Simulation summary

Q: What does rSCAN give for In substituting for Ge (InGe) in β-Ge3N4 (substitution level 1/12)?
A: The calculated largest energy gap near the Fermi level is 1.940 eV and the calculated occupied-unoccupied gap is 0.000 eV.

Task: estimate the rSCAN result for a freestanding sheet of alpha-GeSe in Pnma, No. 62 (number of layers: 1).
Answer: calculated lowest direct band-gap energy E_dir 1.285 eV
In experiments on GeSe (Pnma), the smallest direct gap is 1.52 eV (nanostructure, 4 layers, diffuse reflectance).

Task: estimate the DFT (PBE) result for Pb substituting for Pt in PtPd2 in P-3m1 (11.1% Pb) (remark: doubtful).
Answer: DOS within ~0.4 eV of E_F 1.369 states/eV per atom

Q: What does HSE06@PBE give for the (111) surface of Cs2TeCl6 in Fm-3m (11.6 Å film)?
A: The ionization potential (IP) is 6.4 eV.

Q: What does DFT (PBE) give for the (110) surface of CoTi in Pm-3m (4.2 Å film) (remark: doubtful)?
A: The work function is 3.9 eV.

Task: estimate the DFT (PBEsol) result for the V2Al5 (100) surface in P4/mbm, No. 127 (9.0 Å slab).
Answer: work function 4.3 eV

Q: What does PBE+D3(BJ) give for Br substituting for Se (BrSe) (site 3 of 3) in Ta2SSe3 in P3m1, No. 156 (substitution level 1/12)?
A: The DOS within ~0.4 eV of E_F is 0.543 states/eV per atom.

Task: estimate the DFT-LDA result for the CuO (101) surface in P4_2/mmc, No. 131 (10.3 Å slab).
Answer: γ_surf 1.0 J m⁻²

Q: What does r2SCAN+D3(BJ) give for Sb2Se3 in Pnma, No. 62 (remark: doubtful: the k-points may have missed a band edge, or a crossing of bands)?
A: The electron effective mass m* is 0.55 m₀.
In experiments on Sb2Se3 (Pnma), the electron mass is 2.2 m_e.

Q: What does DFT (PBEsol) give for LaLu2YO6 in Pm, No. 6?
A: The volume is 14 Å³ per atom.

Task: estimate the DFT (PBE) result for a neutral Au vacancy (VAu) in MgBe4Au3 in R3, No. 146 (periodic cell with 32 atoms).
Answer: average outward breathing displacement of the defect's nearest neighbours -0.047 Å

Task: estimate the DFT (PBEsol) result for a freestanding sheet of MoS2.
Answer: ionization potential (IP) 6.0 eV

Q: What does LAK give for a freestanding sheet of Sb2SeTe2 in R3m, No. 160 (2 monolayers) (remark: doubtful)?
A: The ionization potential (IP) is 4.3 eV.

Task: estimate the DFT (PBEsol) result for a neutral H interstitial in rutile MgF2 in P42/mnm (24-atom cell).
Answer: calculated largest energy gap near the Fermi level 3.134 eV and calculated occupied-unoccupied gap 2.024 eV
As measured, undoped MgF2 (P42/mnm) has an optical gap of 11.8 eV (single crystal, approximate one-photon absorption edge).

Task: estimate the DFT-LDA result for K2RbBi in Fm-3m, No. 225.
Answer: formation enthalpy -0.5 eV/atom

Q: What does DFT (PBEsol) give for In2Ga2AlAs5 in R3m, No. 160?
A: The frequency of the lowest Γ-point optical mode (negative values denote imaginary frequencies) is 34.00 cm^-1.